First-principles data

Formula; Symmetry; Case; Functional; Remark; Result; measured
rhombohedral Bi3SbTe6; R-3m; R-3m order with 0% unlike pairs; rev-vdW-DF2; -; heat of formation -0.20 eV atom⁻¹; -
monoclinic In3Te2S2; C2/m; -; N12; -; DOS near EF (about ±0.2 eV) 0.188 states/eV per atom; -
Pb2BiI; R-3m; -; r2SCAN meta-GGA; -; heat of formation -0.34 eV atom⁻¹; -
trigonal Ga5In3Se5S3; P3m1; -0.75% biaxial strain in the (0001) plane; r2SCAN+D3(BJ); -; "lattice parameter a 3.762 angstrom; cell parameter along the c axis 32.46 angstrom; theoretical density 4.943 g/cc; average nearest-neighbor distance ⟨dNN⟩ 2.470 angstrom; minimum first-shell distance around In 2.497 angstrom; first-shell In bond distance (max.) 2.785 angstrom"; -
tetragonal SnNiCa; P4/nmm; +2% uniaxial strain along [001]; DFT (PBEsol); -; "DOS near EF (about ±0.2 eV) 0.730 states/eV per atom; total energy per atom referenced to zero strain 1.954 meV atom⁻¹; uniaxial tensile stress (negative in compression) 1.447 GPa"; -
trigonal GaNiTlF6; P312; -; SCAN+rVV10; -; average volume per atom 15.5 Å^3/atom; -
tetragonal Ni4PdCoFe2; P4/mmm; on the lattice of Fe2PtPdNi4; HSE06 hybrid DFT; -; calculated bandgap 0.00 eV; -
MgGeAs2; I-42d; at 0.5 GPa; r2SCAN meta-GGA; -; "isotropic shear modulus μ (Hill approximation) 29.34 GPa; VRH Young's modulus 76.09 GPa; single-crystal elastic constant C11 95.15 GPa; single-crystal elastic constant C12 46.23 GPa; single-crystal elastic constant C13 51.27 GPa"; -
K2MgCl2I2; I4/mmm; at 0.5 GPa; G0W0+BSE; -; median optical excitation energy 8.520 eV; -
rhombohedral ZnRu4Mn3; R-3m; -; DFT (PBEsol); -; heat of formation 0.06 eV atom⁻¹; -
triclinic Cu13Pd2; P-1; -1.5% biaxial strain in the (001) plane; r2SCAN meta-GGA; -; average volume per atom 11.8 Å^3/atom; -
rhombohedral GaInSSe; R3m; +0.8% biaxial strain in the (0001) plane; GW (G0W0 from r2SCAN); -; calculated bandgap 1.61 eV; -
cubic InCuPdHf; F-43m; -; SevenNet-0 (machine-learned potential); -; "single-crystal elastic constant C11 143.6 GPa; single-crystal elastic constant C12 150.1 GPa; single-crystal elastic constant C44 33.83 GPa"; -
tetragonal GaInAsSb; P4/mmm; at 0.5 GPa; DFT (PBEsol); -; "DOS near EF (about ±0.2 eV) 0.544 states/eV per atom; average band velocity magnitude at EF 8.354 10⁵ m/s"; -
K2InH5; P4/mmm; -; PET-OMAD-S (machine-learned potential); -; B0 16 GPa; -
tetragonal USb2; P4/nmm; +0.5% uniaxial strain along [100]; r2SCAN meta-GGA; -; magnetization M 0.00 μB/atom; -
NbMo2CrN4; P3m1; -; DFT (PBEsol); -; DOS near EF (about ±0.2 eV) 0.529 states/eV per atom; -
tetragonal CaC2; P4_2/mnm; -; r2SCAN+D3(BJ); -; calculated lowest direct band-gap energy E_dir 2.813 eV; -
Cu2MnI4; Fmm2; on the lattice of Cu2CoI4; r2SCAN meta-GGA; -; "average nearest-neighbor distance ⟨dNN⟩ 2.611 angstrom; ⟨dNN⟩ (Mn site, 4-fold coordination) 2.692 angstrom"; -
cubic Ga12Zr; Fm-3m; -; r2SCAN meta-GGA; -; heat of formation 0.25 eV atom⁻¹; -
D019 Co3W; -; +1.6% biaxial strain in the (10-10) plane; DFT (PBEsol); -; average volume per atom 11.4 Å^3/atom; unstrained Co3W (P63/mmc): volume = 11.69 Å³/atom (diffraction)
orthorhombic TiTe3Se; Ama2; on the lattice of HfTe3Se; r2SCAN meta-GGA; -; Debye temperature from elastic constants 198.6 K; -
CsAuHgSe2; Cmme; on the lattice of CsAuHgS2; r2SCAN meta-GGA; -; "isotropic shear modulus μ (Hill approximation) 9.14 GPa; VRH Young's modulus 24.92 GPa; Poisson's ratio (Voigt–Reuss–Hill average) 0.363; polycrystalline P-wave velocity 2.344 km s⁻¹; transverse sound velocity vt of the polycrystalline aggregate 1.087 km s⁻¹"; -
tetragonal Lu2Sr2BaO6; I4/mmm; -; r2SCAN+D3(BJ)-ATM; without LO-TO splitting; ω_max(Γ) 651 1/cm; -